{"compound": "beryllium cadmium zinc telluride (BeCd2ZnTe4)", "space_group": "No. 160", "method": "PET-MAD-S 1.6 (machine-learned potential)", "elastic stiffness constant C44 [GPa]": 16.10, "Poisson's ratio from the Hill-averaged bulk and shear moduli": 0.309, "polycrystalline longitudinal sound velocity [km/s]": 3.511, "polycrystalline transverse sound velocity [km/s]": 1.845, "θD from elastic constants [K]": 197.1}
{"compound": "Zr-Pd-Zn compound ZrPd2Zn", "space_group": "No. 139", "method": "r2SCAN", "DOS near EF (about ±0.2 eV) [states/eV per atom]": 0.664, "mean magnitude of the group velocity on the Fermi surface [10⁵ m/s]": 1.813, "directionally averaged bare plasma frequency [eV]": 2.316, "ab-plane unscreened plasma frequency [eV]": 2.307, "c-axis unscreened plasma energy [eV]": 2.334, "ρ × λ (directional average) [10⁻¹⁶ Ω m²]": 36.76}
{"compound": "V-Ir compound V8Ir", "space_group": "No. 139", "method": "TM", "DOS near EF (about ±0.2 eV) [states/eV per atom]": 1.115}
{"compound": "Rb3BAs2", "space_group": "C2/c", "system": "at 4.5 GPa", "measured": "Rb3BAs2 (C2/c): a = 9.772, b = 9.443, c = 9.649 Å (on the paper's own axes); Rb3BAs2 (monoclinic, C2/c) at ambient pressure: density 3.334 g/cm³ (single crystal, X-ray density)", "method": "HSE06", "unit-cell edge length a [Å]": 9.252, "b lattice parameter [Å]": 8.861, "unit-cell parameter c [Å]": 9.222, "theoretical density [g/cc]": 3.943, "average distance from each atom to its closest neighbor [Å]": 2.488, "shortest As–X distance (X in the first shell) [Å]": 1.845}